Calculated properties

With r2SCAN+SOC, we obtain for Cl incorporated on the S sublattice (site 3 of 4) in monoclinic lead tin sulfide PbSn3S4 (space group Pm) (1 in 16) (remark: doubtful: it includes the strain energy of another functional's geometry) a substitution energy E_sub of -0.01 eV. With rigid-ion Morse (force field), we obtain for ilmenite-type zinc metasilicate (space group R-3) a volume of 9.1 Å³ per atom. When ZnSiO3 (C2/c) is measured, the volume is 11.05 Å³/atom (diffraction). With HSE06 hybrid DFT, we obtain for cubic LiTiIrSn intermetallic (space group F-43m) a threshold energy for strong absorption (10 per micrometer) of 2.220 eV, a reflectance at 589 nm of 44.81 %, a n(589 nm) of 5.048, a 589 nm extinction coefficient of 0.075, a n(193 nm) of 2.510 and a 193 nm extinction coefficient of 2.303. Calculations on a (010)-oriented surface of monoclinic Sr3Au4Al2 intermetallic (space group C2/m) (9.1 Å film) with r2SCAN+rVV10 yield a vacuum work function of 3.30 eV. With TM, we obtain for Fe substituting for Cu in delafossite ScCuO2 (space group R-3m) (1 in 7) a total magnetization of the cell of 3 μ_B and a largest local magnetic moment (spin contribution) of 2.886 μ_B. Calculations on In incorporated on the Mg sublattice in hexagonal MgSn2 intermetallic (space group P-62m) (1 in 12) with HSE06 hybrid DFT yield a density of states N(E) averaged over approximately E_F ± 0.4 eV of 0.434 states/eV per atom. Calculations on a (110)-oriented surface of tetragonal BaAu2InSn intermetallic (space group P4/nmm) (9.8 Å film) with HSE06 hybrid DFT yield a vacuum work function of 3.69 eV. Calculations on Bi substituting for Se in Zr3Se2Te4 (space group P-3m1) (1 in 8) with MACE-MPA-0 (machine-learned potential) (remark: doubtful: it includes the strain energy of another functional's geometry) yield a substitution energy E_sub of 2.19 eV. Calculations on NbWSe4 (space group Pmma) with r2SCAN+rVV10 yield a ΔH_f of -0.79 eV per atom. Calculations on a neutral S-site vacancy (site 1 of 4) in trigonal Ti3S4Se2 (space group P3m1) (36-atom cell, from the pure elements) with rVV10 yield a formation energy of 2.82 eV. Calculations on a (001)-oriented surface of tetragonal CoPt intermetallic (space group P4/nmm) (7.2 Å film) with MS1 (remark: doubtful: it includes the strain energy of another functional's geometry) yield an E_surf of 1.72 J m-2. Calculations on Lu incorporated on the Hf sublattice in tetragonal hafnium germanide Hf2Ge (space group I4/mcm) (1 in 16) with HSE06 hybrid DFT (remark: doubtful: it includes the strain energy of another functional's geometry) yield a substitution energy E_sub of 0.57 eV. Calculations on tetragonal AgCu9 intermetallic (space group P4/mmm) with DFT (PBEsol) yield a frequency of the lowest Γ-point optical mode (negative values denote imaginary frequencies) of 53.83 cm⁻¹. With DFT (PBEsol), we obtain for B incorporated on the Te sublattice in NiAs-type scandium monotelluride (5.56% B) a density of states N(E) averaged over approximately E_F ± 0.4 eV of 0.726 states/eV per atom. Calculations on Al incorporated on the Sn sublattice in tetragonal Ba3Rh4Sn4 intermetallic (space group I-42m) (1 in 12) with r2SCAN+D3(BJ) yield a density of states N(E) averaged over approximately E_F ± 0.4 eV of 0.540 states/eV per atom. With DFT (PBEsol), we obtain for a (010)-oriented orthorhombic ordered W0.5Mo0.5Ge2 surface (space group Cmmm) (4.1 Å film) a vacuum work function of 4.52 eV.